Simulation summary

According to TPSS, orthorhombic BaSi2 (under biaxial strain of +3.6% in the (100) plane) has a theoretical energy gap of 0.83 eV. In experiments on unstrained BaSi2 (Pnma), the band gap is 1.24 eV (diffuse reflectance).
At the N12 level, HgZn3S3Te [R3m] (under biaxial strain of -1.6% in the (0001) plane) shows a theoretical energy gap of 0.00 eV.
At the DFT-PBEsol level, NiRu2Ge2 [P4/mbm] (5 GPa) shows a theoretical energy gap of 0.00 eV.
According to DFT-HSE06, PbZnSSe [R3m] has a theoretical energy gap of 0.93 eV.
According to HSEsol, Mg2HfAl [P4/mmm] (lattice parameters set to Mg2HfIn values) has a theoretical energy gap of 0.00 eV.
At the rSCAN level, InSb [Pmna] (+3% axial strain in the [001] direction) shows a theoretical energy gap of 0.00 eV. In experiments on unstrained InSb (zincblende, F-43m), the band gap is 0.17 eV (300 K).
At the DFT-r2SCAN level, NbNi2Zn3 [P4/mmm] shows a theoretical energy gap of 0.00 eV.
According to DSH, Ruddlesden-Popper Ba2ZrO4 [I4/mmm] has a theoretical energy gap of 5.85 eV.